* tetragonal Fe1 Mn4 Ni4 Pt1 (P4mm, tetragonal), +1.6% biaxial strain in the (001) plane, other dimensions held: HISS calculated electronic band gap 0.0 eV
* rhombohedral C1 O1 Te1 (R3m, rhombohedral): DFT-LDA calculated electronic band gap 2.3 eV
* Pd2B (P63/mmc): r2SCAN+SOC calculated electronic band gap 0.0 eV
* monoclinic Br4 Hg1 Pb1 Tl2 (C2/m, monoclinic), -1.5% biaxial strain in the (100) plane: MVS calculated electronic band gap 1.6 eV
* Sn2GeSi5 (Ima2): HSE (remark: doubtful) calculated electronic band gap 0.6 eV
* rhombohedral Au1 H2 Li1 (R-3m, rhombohedral): r²SCAN calculated electronic band gap 0.7 eV
* fct CoPt, -0.75% biaxial strain in the (001) plane: GGA-PBEsol calculated electronic band gap 0.0 eV; vs observed: unstrained CoPt (phase not stated): band gap 0 eV (metallic, no gap)
* trigonal Al3 Ga2 In1 N6 (P3m1, trigonal), -2.25% biaxial strain in the (0001) plane: GGA-PBEsol calculated electronic band gap 1.0 eV
* cubic SnO2 (Pa-3, cubic): HSE calculated electronic band gap 2.6 eV; vs observed: SnO2 (rutile, P42/mnm): band gap 3.8 eV (powder, UV-vis-NIR diffuse reflectance)
* rhombohedral Cd1 Pb4 S4 Se1 (R3m, rhombohedral), +2.25% uniaxial strain along [11-20], other dimensions held: r²SCAN calculated electronic band gap 0.9 eV
* Ta2SnS4Se2 (P3m1): BEEF-vdW calculated electronic band gap 0.0 eV
* monoclinic Ge1 S3 Sn2 (C2/c, monoclinic), on the lattice of Sn2GeSe3: r²SCAN (remark: doubtful: the gap is so narrow that the bands may be crossed or inverted) calculated electronic band gap 0.1 eV